Calculated properties

According to LDA, NiCr2O4 [Fd-3m] (-2.25% uniaxial strain along [001]) has a magnetization M of 0.57 μ_B/atom. In experiments on unstrained NiCr2O4 (spinel, Fd-3m), the saturation moment per atom is 0.0471 μB (4 K). At the SevenNet-l3i5 (machine-learned potential) level, ordered Mg0.5Zn0.5O [Pmc21] shows an enthalpy of formation of -2.04 eV atom⁻¹. According to PET-OMat-S (machine-learned potential), Pd2AgAu [Fm-3m] (remark: without LO-TO splitting) has a highest Γ-point phonon frequency of 169 cm⁻¹. At the LDA level, Li7Cu2N3 [R-3m] shows a volume per atom of 10.3 Å³/atom. According to PBE+U, GdLaP10 [P21/m] has a unit cell dimension a of 5.457 Å, a cell length b of 9.589 Å, a c lattice constant of 10.14 Å and a lattice parameter β (conventional cell) of 102.2 deg. At the PBEsol level, Pb2ZrTiO6 [R3m] (under uniaxial strain of -3% in the [0001] direction) shows a mean ε_trans of 0.735 %. According to r2SCAN, a freestanding sheet of CrI3 has a minimum optical phonon frequency ω_min at the Γ point (imaginary modes negative) of 49.75 cm⁻¹. At the PBE level, FeRhNi2 [Fm-3m] (remark: doubtful: a missing or small moment may come from starting with too little spin, or none) shows a D(E) averaged from about 0.2 eV below to about 0.2 eV above EF of 1.813 states/eV per atom and a ⟨vF⟩ of 2.378 10⁵ m/s. According to PBEsol, Li4HfCO6 [C2] (at 16 GPa) has a volume per atom of 8.9 Å³/atom. At the MACE-MPA-0 (machine-learned potential) level, CuIn2Al3O8 [Cm] (under biaxial strain of -1.5% in the (001) plane) shows a strain energy of 3.644 meV atom⁻¹ and an average of the two in-plane principal stresses (tension taken as positive) of -3.434 GPa. According to r2SCAN, orthorhombic NiSi [Pnma] (under biaxial strain of +1% in the (001) plane) has a volume per atom of 12.0 Å³/atom. As measured, unstrained NiSi (Pnma) has a volume of 12.10 Å³/atom (diffraction). At the PBEsol level, BaSrRu2O6 [Fm-3m] shows an enthalpy of formation of -1.83 eV atom⁻¹. At the rigid-ion Morse (force field) level, rhombohedral BaTiO3 (under uniaxial strain of -1% in the [0001] direction) (remark: doubtful) shows a strain energy of 1.247 meV atom⁻¹ and a uniaxial stress σ (positive in tension) of -3.130 GPa. At the HSE06@PBE level, CaBaHfZrO6 [Pm] (under uniaxial strain of +1% in the [100] direction) shows a calculated bandgap of 5.41 eV. At the PBE+U level, Zn4VGaO7 [C2/c] shows a maximum spin magnetic moment on a single atom of 1.930 μ_B. According to SCAN, Hf2TiO6 [I4/mmm] has a calculated bandgap of 1.78 eV. At the PET-MAD-S 1.6+D3(BJ) (machine-learned potential) level, ordered Ta0.5Nb0.5N [Imm2] shows an enthalpy of formation of -1.40 eV atom⁻¹. According to revPBE, Mn3Pd [P-6m2] (remark: doubtful: it includes the strain energy of another functional's geometry) has an enthalpy of formation of 0.18 eV atom⁻¹. At the PET-OMat-S (machine-learned potential) level, TaVC2 [P-6m2] (remark: without LO-TO splitting) shows a highest Γ-point phonon frequency of 724 cm⁻¹. At the PET-MAD-S 1.6 (machine-learned potential) level, infinite-layer CaCuO2 (under biaxial strain of -4.5% in the (100) plane) shows a volume per atom of 10.9 Å³/atom. At the MACE-MPA-0 (machine-learned potential) level, VPtNi [Pmmm] (-3% biaxial strain in the (001) plane) shows a volume per atom of 12.8 Å³/atom. At the HSE06 level, EuGaO3 [C2/m] shows a maximum spin magnetic moment on a single atom of 5.896 μ_B. At the r2SCAN level, Pb3ZnTe4 [R-3m] (at 6 GPa) shows a calculated bandgap of 0.00 eV. According to PBE, Hf4AlN3 [P63/mmc] (fixed Ti4AlN3 cell) has a D(E) averaged from about 0.4 eV below to about 0.4 eV above EF of 0.206 states/eV per atom. According to PBE, a freestanding sheet of ordered SnS0.5Se1.5 has an E_vac − E_VBM of 6.05 eV. At the PBEsol level, GdYGe2 [Amm2] (-0.5% biaxial strain in the (100) plane) shows a first-shell Gd bond distance (max.) of 3.181 Å and a lattice strain perpendicular to the (100) planes of 0.316 %. According to PBE, PbSi7C4Ge4 [P3m1] (remark: doubtful: it includes the strain energy of another functional's geometry) has an enthalpy of formation of 0.29 eV atom⁻¹. At the PBE level, Cd2STe [P-4m2] (+1.5% biaxial strain in the (110) plane) shows a volume per atom of 31.2 Å³/atom. At the MACE-MPA-0 (machine-learned potential) level, FeCoSn2 [P6/mmm] (under biaxial strain of +1.2% in the (0001) plane) shows a volume per atom of 17.7 Å³/atom. According to EAM (force field), NiCuAl [P3m1] (remark: doubtful: it relaxed to a cell whose proportions differ from the given one's by over 8%) has a minimum optical phonon frequency ω_min at the Γ point (imaginary modes negative) of 83.74 cm⁻¹. According to r2SCAN, PbCdSSe [P3m1] (under uniaxial strain of +1% in the [11-20] direction) has a unit cell dimension a of 4.059 Å, a c lattice constant of 6.985 Å, a density of 7.122 g/cm3, an average nearest-neighbor distance ⟨dNN⟩ of 2.842 Å, a shortest bond length from S to its first coordination sphere of 2.733 Å and a first-shell S bond distance (max.) of 3.061 Å. At the PBEsol level, La2AlGaO6 [P4/mmm] shows a volume per atom of 11.2 Å³/atom.